DFT results

HSE12s predicts that Fe2Na2OSe2 (I4/mmm, #139) has a maximum site-projected spin moment of 3.518 μB. As measured, it has an ordered moment of 3 μB (powder, for Fe, 57Fe Mössbauer hyperfine field extrapolated to 0 K).
HSE03 gives LiFeCl4 (I-4) a maximum site-projected spin moment of 4.013 μB.
r2SCAN+rVV10 predicts that the CrTl2F6(10-11) surface (P-3m1, #164) (10.4 Å thin film) has a maximum site-projected spin moment of 1.748 μB.
r²SCAN gives the (010) surface of Cu2V2O7 (Fdd2) (5.1 Å film) (remark: not the ground state) a maximum site-projected spin moment of 0.624 μB.
LDA predicts that the CrNaSe2(11-20) surface (R3m, #160) (9.3 Å thin film) has a maximum site-projected spin moment of 3.420 μB.
BLYP predicts that an Ir substitutional on Mg in akimotoite (magnesium metasilicate) (site fraction 1/14) (remark: doubtful: differences from other cells or methods may come from unequal k-meshes, smearings or other settings) has a maximum site-projected spin moment of 0.703 μB.
MS0 predicts that VTi2O5 (C2/c, #15) has a maximum site-projected spin moment of 2.275 μB.
r2SCAN+rVV10 predicts that the double perovskite NiMnIn2O6(010) surface (10.6 Å thin film) has a maximum site-projected spin moment of 2.756 μB.
r²SCAN predicts that a Mn substitutional on Ti (site 1 of 2) in Ti4SrO8 (R-3m, #166) (site fraction 1/8) has a maximum site-projected spin moment of 4.255 μB.
SCAN+rVV10 predicts that the TlRuF6(11-20) surface (R-3m, #166) (7.7 Å thin film) has a maximum site-projected spin moment of 2.143 μB.
r²SCAN gives RuRb2Cl4Br2 (I4/mmm, #139) a maximum site-projected spin moment of 1.434 μB.
OFR2 gives MnTiO4 (I-4m2, #119) a maximum site-projected spin moment of 2.710 μB.
PBEsol gives the (11-20) surface of KGeVCl6 (P312) (9.8 Å film) (remark: doubtful: the result may have an error that comes from the set-up or the analysis) a maximum site-projected spin moment of 1.972 μB.
HSE06 gives Ru7Ba2O18 (P-1, #2) (remark: doubtful) a maximum site-projected spin moment of 1.990 μB.
r²SCAN predicts that a neutral O vacancy (site 2 of 3) in LiLa2ReO6 (P21/c) (40-atom cell) has a maximum site-projected spin moment of 1.521 μB.
PBEsol predicts that the VCrRbCl6(11-20) surface (P312, #149) (12.4 Å thin film) has a maximum site-projected spin moment of 3.123 μB.
r2SCAN+rVV10 predicts that ReNa2I6 (P-31m, #162) (remark: not the ground state) has a maximum site-projected spin moment of 2.333 μB.
HSE06 predicts that CrMo2HfN4 (Pm, #6) has a maximum site-projected spin moment of 2.529 μB.
r²SCAN gives a neutral Cl vacancy in CsMnBiCl6 (P312) (27-atom cell) a maximum site-projected spin moment of 4.558 μB.
r2SCAN+D3(BJ)-ATM gives a Cu substitutional on Zn in gahnite (zinc aluminate) (site fraction 1/8) (remark: doubtful: the run may have ended in a false, metastable or unconverged electronic or spin state) a maximum site-projected spin moment of 0.668 μB.
N12 gives M-gadolinium orthotantalate a maximum site-projected spin moment of 6.752 μB.
PBEsol+SOC gives VK2Cl3F (Immm, #71) (remark: not the ground state) a maximum site-projected spin moment of 2.607 μB and a maximum on-site orbital magnetic moment (absolute value) of 0.052 μB.
AM05 predicts that Mg15AuC24 (Cm) (remark: doubtful) has a maximum site-projected spin moment of 0.004 μB.
HSE06 predicts that the (001) facet of vanadium trifluoride (VF3) (Pnma, #62) (7.8 Å thin film) has a maximum site-projected spin moment of 1.703 μB.